Calculated properties

Q: What does r²SCAN give for In2AgCu in P-6m2?
A: The volume is 19.2 Å³ per atom.

Q: What does MACE-MPA-0 (machine-learned potential) give for Zn3STe2 in C222 (+1.2% biaxial strain in the (001) plane)?
A: The volume is 26.7 Å³ per atom.

Q: What does PET-MAD-S 1.6 (machine-learned potential) give for CsCl-type LiAu in Pm-3m?
A: The volume is 15.0 Å³ per atom.

Task: estimate the EAM (force field) result for intermetallic CoAgCu in P3m1.
Answer: volume 13.7 Å³ per atom

Task: estimate the GGA-PBEsol result for Mn₂PCl in P3m1 (spins ferromagnetic).
Answer: volume 16.1 Å³ per atom

Task: estimate the CHGNet 0.3.0 (machine-learned potential) result for SrCaTi₂O₆ (strontium calcium titanium oxide) in I-42m (+1% uniaxial strain along [110]).
Answer: volume 11.9 Å³ per atom

Q: What does r²SCAN give for Cu₄In₃AlO₈ (copper indium aluminum oxide) in P2/m (+1% uniaxial strain along [001])?
A: The volume is 12.8 Å³ per atom.

Q: What does r2SCAN+D3(BJ) give for Mg₂ZnP₂ (magnesium zinc phosphide) in I4/mmm?
A: The volume is 20.6 Å³ per atom.

Q: What does PET-OMat-S (machine-learned potential) give for Ti2CoSi in F-43m?
A: The volume is 13.6 Å³ per atom.

Task: estimate the GGA-PBE result for Ge2STe in Pm (-1% biaxial strain in the (001) plane).
Answer: volume 25.6 Å³ per atom

Q: What does SevenNet-0 (machine-learned potential) give for Fe₂GaSb (iron gallium antimonide) in P2₁ (-1.6% biaxial strain in the (001) plane)?
A: The volume is 14.4 Å³ per atom.

Q: What does GGA-PBEsol give for ThIr₂Si₂ (thorium iridium silicide) in P4/nmm (+3% biaxial strain in the (001) plane)?
A: The volume is 17.5 Å³ per atom.

Task: estimate the EAM (force field) result for intermetallic TaMo in Cmmm (+0.75% biaxial strain in the (100) plane).
Answer: volume 16.8 Å³ per atom

Task: estimate the DFT-LDA result for Ga₂AlN₃ (gallium aluminum nitride) in I-4m2.
Answer: volume 10.9 Å³ per atom

Q: What does PET-OMAD-S+D3(BJ) (machine-learned potential) give for Ta2O5 in Pmm2 (+1% biaxial strain in the (100) plane)?
A: The volume is 12.4 Å³ per atom.
Measurements on unstrained Ta2O5 (Pmmm) find a volume of 12.73 Å³/atom (diffraction).

Q: What does GGA-PBE give for HfTaO4 in Cmmm?
A: The volume is 12.4 Å³ per atom.